At the r2SCAN+D3(BJ) level, ZrBr4 (space group P2/c) (+3% biaxial strain in the (001) plane) (remark: doubtful) shows a directionally averaged hole effective mass (harmonic mean) of 1.684 m₀.
According to DFT-PBEsol, cubic CdCl3Cs has an atomic volume of 28.3 Å³/atom. Experiment gives CdCl3Cs (Pm-3m) a volume of 28.12 Å³/atom (diffraction).
According to DFT (r2SCAN), Co3Pd (space group Imm2) has an electronic density of states near the Fermi level (within about 0.2 eV) of 0.805 states/eV per atom, an average band velocity magnitude at E_F of 3.644 10⁵ m/s, a spin polarisation in the vicinity of the Fermi level of -69.04 % and a maximum local spin moment of 1.927 μB.
According to optB88-vdW, GeNbSiTi (space group Pmmm) (at 5 GPa) has an electronic density of states near the Fermi level (within about 0.2 eV) of 0.590 states/eV per atom and an average band velocity magnitude at E_F of 4.761 10⁵ m/s.
According to DFT-PBE, O2PbSeTi (space group P4/mmm) (remark: doubtful) has an elastic stiffness coefficient c44 of 26.08 GPa, a Hill-averaged Poisson ratio of 0.277, a longitudinal acoustic velocity (polycrystalline average) of 4.963 km/s, a transverse sound velocity v_t of the polycrystalline aggregate of 2.757 km/s and a Debye temperature from elastic constants of 356.3 K.
According to PBE+D3(BJ), a two-dimensional crystal of HfTe2 has a calculated energy gap of 0.00 eV.
At the MACE-MPA-0 (machine-learned potential) level, Nb2O9Rb3Ta (space group Cm) (remark: doubtful) shows an atomic volume of 14.3 Å³/atom.
At the PBE+U level, CGdPt2 (space group P6222) shows a calculated E_CBM − E_VBM over the mesh k-points only (may exceed the true E_g, taken as 0 if below 0.1 eV) of 0.00 eV.